Simulation summary

r2SCAN+U gives Rh₂WO₆ in No. 149 a volume of 10.6 Å³/atom. HSE06 hybrid DFT predicts that YPaO₄ in No. 141 has a volume of 12.7 Å³/atom. r2SCAN+U predicts that NaCuO₂ in No. 59 has a volume of 11.3 Å³/atom. When NaCuO2 (C2/m) is measured, the volume is 11.45 Å³/atom (diffraction). r2SCAN+rVV10 predicts that Au₂Sb₂TeSe in No. 9 has a volume of 26.0 Å³/atom. r2SCAN+U predicts that ramsdellite MnO2 in Pnma has a volume of 10.0 Å³/atom. In experiments on MnO2 (Pnma), the volume is 9.87 Å³/atom (diffraction). r2SCAN+D4 predicts that TaGe₂P₄ in No. 160 has a volume of 20.2 Å³/atom. r2SCAN+rVV10 gives Ag₃Au₃Ge₁₀P₁₂ in No. 5 a volume of 19.4 Å³/atom. r2SCAN meta-GGA gives CdMn5Al4As4Se6 in R3m a volume of 24.4 Å³/atom. r2SCAN meta-GGA predicts that WMn3B4 in Amm2 has a volume of 9.1 Å³/atom. r2SCAN meta-GGA predicts that Ta4C3S2 in P3m1 has a volume of 13.9 Å³/atom. DFT (PBEsol) gives Ba₆SrBi₃F₈ in No. 123 a volume of 25.2 Å³/atom. r2SCAN meta-GGA predicts that MgAl₂S₄ in No. 82 has a volume of 22.1 Å³/atom. When MgAl2S4 (Pnma) is measured, the volume is 19.10 Å³/atom (diffraction). r2SCANh predicts that ScRhTe in No. 216 has a volume of 20.4 Å³/atom. DFT (PBEsol) gives MgTi₄N₄ in No. 139 a volume of 10.5 Å³/atom. r2SCAN meta-GGA gives RbNaMgBr₃Cl in No. 26 a volume of 28.3 Å³/atom. r2SCAN+U predicts that AgMnVO₅ in No. 55 has a volume of 11.2 Å³/atom.